DFT results

Crystal & Symmetry & Method & Remark & Formation energy [eV per atom] & observed \\
\hline
PtFe intermetallic & R-3m & DFT (PBEsol) & - & -0.09 & PtFe (P4/mmm): formation enthalpy -45.9 kJ/mol, or -0.238 eV per atom (give or take 0.02) \\
ordered Ga$_{0.5}$In$_{0.5}$P$_{0.5}$As$_{0.5}$ & R3m & SCAN & doubtful: it includes the strain energy of another functional's geometry & -0.30 & - \\
Al$_{2}$ZnSnO$_{6}$ (aluminum zinc tin oxide) & P-6m2 & MACE-MPA-0 (machine-learned potential) & - & -1.95 & - \\
InGa2AlSb4 & Cm & PET-OMAD-S (machine-learned potential) & - & -0.09 & - \\
Pt$_{3}$CoB$_{4}$ (platinum cobalt boride) & Pm & DFT (PBEsol) & - & -0.10 & - \\
CdTiSi2O7 & C2 & DFT (PBE) & - & -2.55 & - \\
B$_{2}$NP & P3m1 & BLYP & - & -0.20 & - \\
FeNiB (iron nickel boride) & Cm & DFT (PBEsol) & doubtful: it includes the strain energy of another functional's geometry & -0.30 & - \\
BaPbZr$_{2}$O$_{6}$ (barium lead zirconium oxide) & P4/mmm & r2SCAN meta-GGA & doubtful: it includes the strain energy of another functional's geometry & -3.17 & - \\
LiAgF$_{2}$ (lithium silver fluoride) & R-3m & LAK & doubtful: it includes the strain energy of another functional's geometry & -2.31 & - \\
EuPb$_{3}$ intermetallic & P4/mmm & DFT (PBEsol) & - & -0.46 & EuPb3 (AuCu3 type, Pm-3m): formation enthalpy -41.94 kcal/mol (298 K, DTA) \\
ordered SnS$_{0.25}$Se$_{0.25}$Te$_{0.5}$ & Pm & r2SCAN+rVV10 & - & -0.37 & - \\